Calculated properties

Ir at the In position (Ir<sub>In</sub>) in pyrochlore In<sub>2</sub>Si<sub>2</sub>O<sub>7</sub> (1 out of 8) was studied in B1WC, where its computed largest spacing between adjacent energy levels near the Fermi level equals 2.594 eV and its computed E<sub>gap</sub> (HOMO-LUMO) equals 2.594 eV.
Ba<sub>3</sub>SiO<sub>5</sub> (No. 140) was studied in DFT (LDA), where its computed largest spacing between adjacent energy levels near the Fermi level equals 3.446 eV and its computed E<sub>gap</sub> (HOMO-LUMO) equals 3.446 eV.
Fe at the Cu position (Fe<sub>Cu</sub>) in stannite-type CdCu<sub>2</sub>SiTe<sub>4</sub> (1 out of 8) was studied in N12-SX, where its computed largest spacing between adjacent energy levels near the Fermi level equals 1.165 eV, its computed E<sub>gap</sub> (HOMO-LUMO) equals 1.165 eV, its net magnetic moment of the simulation cell (spin only) equals 3 μB and its largest on-site spin moment equals 2.612 μB.
When HfO2 (P21/c) is measured, the band gap is 5.31 eV (monoclinic, powder, 300 K, diffuse reflectance). Within DFT-PBEsol, monoclinic HfO<sub>2</sub> (No. 14) is found to have a computed largest spacing between adjacent energy levels near the Fermi level of 3.967 eV and a computed E<sub>gap</sub> (HOMO-LUMO) of 3.967 eV.